When Nb$_4$Pd (Fmmm) is calculated with WC, the calculated energy band gap is 0.00 eV.
When GeSi$_4$C (Cm) is calculated with mBEEF, the volume is 16.6 Å3/atom.
We ran OFR2 on BaSn$_2$F$_6$ (Immm) and found that its electron effective mass is 0.81 m_0.
We ran PBEsol on zinc monosulfide (P3m1) (+2% biaxial strain in the (11-20) plane, other dimensions held) and found that its min. optical phonon freq. at Γ (imag. as negative) is 27.47 cm⁻¹, its mean high-frequency relative permittivity is 6.112 and its polarization-averaged long-wavelength refractive index is 2.472. Experimentally, unstrained ZnS (F-43m) has an electronic permittivity of 5.13. Experimentally, unstrained ZnS (phase not stated) has a refractive index of 2.356 (Ag-activated).
We ran optB88-vdW on AlBN$_2$ (P$\bar{4}$m2) and found that its volume is 8.2 Å3/atom.
We ran PET-OMat-S (machine-learned potential) on GaAl2BSb4 (R3m) and found that its volume is 27.2 Å3/atom.
When YB$_2$C$_2$ (I4/mcm) is calculated with rev-vdW-DF2, the formation energy per atom is -0.51 eV/atom.
When NiAg$_3$In$_2$ (Pm) (on the lattice of AuAg3In2) is calculated with HSE06, the mean density of states in a window of roughly ±0.2 eV centred on E$_F$ is 0.293 states/eV per atom.
When PdNi$_2$Sn$_4$ (R$\bar{3}$m) is calculated with LDA (remark: doubtful: it includes the strain energy of another functional's geometry), the formation energy per atom is -0.35 eV/atom.
When Co$_4$Al$_3$Ge (Pmmm) is calculated with HSEsol (remark: doubtful), the volume is 11.2 Å3/atom.
When Cd$_3$In$_2$GaP$_3$Se$_3$ (Cm) (+1.6% biaxial strain in the (010) plane, other dimensions held) is calculated with PBEsol, the energy relative to the unstrained structure is 5.708 meV/atom and the mean biaxial stress (tension positive) is 2.159 GPa.
When HfTaW4 (Cmmm) is calculated with PBEsol, the min. optical phonon freq. at Γ (imag. as negative) is 136.6 cm⁻¹, the λ is 0.268 and the electronic MFP λ$_e$ (T = 300 K) is 14.43 nm.